Br3 F1 Na4 [Pm-3m] by PET-OMAD-S (machine-learned potential) => volume 24 Å³ per atom
W by DFT (r2SCAN) => volume 16 Å³ per atom [experiment: volume 15.85 Å³/atom (diffraction)]
zinc blende ZnS [F-43m], +1.2% biaxial strain in the (001) plane by DFT-PBEsol => volume 19 Å³ per atom [experiment: unstrained ZnS (F-43m): volume 19.78 Å³/atom (diffraction)]
Ag1 Pt2 Ti1 [P-6m2] by DFT-PBEsol => volume 15 Å³ per atom
Ba1 H1 I1 [P4/nmm] by DFT-PBEsol => volume 27 Å³ per atom [experiment: volume 28.73 Å³/atom (diffraction)]
rutile-type SiO2, at 5 GPa by DFT-PBEsol => volume 8 Å³ per atom [experiment: SiO2 (P42/mnm) at ambient pressure: volume 7.75 Å³/atom (diffraction)]
rock-salt MgSe [Fm-3m] by DFT-PBE => volume 21 Å³ per atom
D022 TiAl3 by vdW-DF-C09 => volume 16 Å³ per atom
In2 S3 [Cc] by DFT-PBE => volume 27 Å³ per atom [experiment: In2 S3 (R-3c): volume 21.83 Å³/atom (diffraction)]
Ba2 S1 Te1 [P4/mmm] by revPBE => volume 40 Å³ per atom
AlB2-type ScB2 by DFT-PBEsol => volume 10 Å³ per atom [experiment: volume 10.08 Å³/atom (diffraction)]
D022 VAl3 by PET-MAD-S 1.6 (machine-learned potential) => volume 14 Å³ per atom
As1 B2 N1 [P-4m2] by DFT (r2SCAN) => volume 10 Å³ per atom
C1 N1 Nb1 Ti1 [P4/mmm] by MACE-MPA-0 (machine-learned potential) => volume 10 Å³ per atom
Ru [Fm-3m] by DFT-PBEsol => volume 13 Å³ per atom [experiment: Ru (P63/mmc): volume 13.55 Å³/atom (diffraction)]
Hf1 N2 W1 [P-6m2] by DFT-PBEsol => volume 11 Å³ per atom
fcc ScH2 by DFT (r2SCAN) => volume 9 Å³ per atom [experiment: volume 9.12 Å³/atom (diffraction)]
Ga1 Sb1 by LAK => volume 31 Å³ per atom
Cu1 In1 Pd2 [P-6m2] by r2SCAN+D3(BJ) => volume 16 Å³ per atom
alpha-Ti by DFT (r2SCAN) => volume 17 Å³ per atom [experiment: volume 17.66 Å³/atom (diffraction)]
BaAlSiH [P3m1] by PET-MAD-S 1.6 (machine-learned potential) => volume 21 Å³ per atom
N2 Si1 Zn1 [R3m], -1.5% biaxial strain in the (0001) plane by r2SCAN+D4 => volume 10 Å³ per atom
hcp Ag [P63/mmc] by DFT (LDA) => volume 16 Å³ per atom [experiment: volume 17.81 Å³/atom (diffraction)]
zinc blende ZnO, -0.75% biaxial strain in the (001) plane by SCAN => volume 12 Å³ per atom [experiment: unstrained ZnO (P63mc): volume 11.80 Å³/atom (diffraction)]
beta-MoB2 [R-3m] by DFT-PBEsol => volume 9 Å³ per atom [experiment: MoB2 (P6/mmm): volume 8.14 Å³/atom (diffraction)]
HfMoN2 [P-6m2] by DFT-PBEsol => volume 11 Å³ per atom
Cd1 Se1 Te1 Zn1 [R3m] by DFT (LDA) => volume 27 Å³ per atom
Na8 O1 S3 [Pm-3m] by r2SCAN+rVV10 => volume 20 Å³ per atom
Cd2SeTe [P-4m2] by DFT-PBEsol => volume 31 Å³ per atom
beta-Sn [I41/amd], at 4 GPa by PW91 => volume 27 Å³ per atom [experiment: Sn (I41/amd) at ambient pressure: volume 27.05 Å³/atom (diffraction)]
Hg1 S1 Te1 Zn1 [R3m] by PET-OMat-S (machine-learned potential) => volume 28 Å³ per atom
L21 ZrCu2In by PET-OMAD-S (machine-learned potential) => volume 16 Å³ per atom [experiment: volume 16.15 Å³/atom (diffraction)]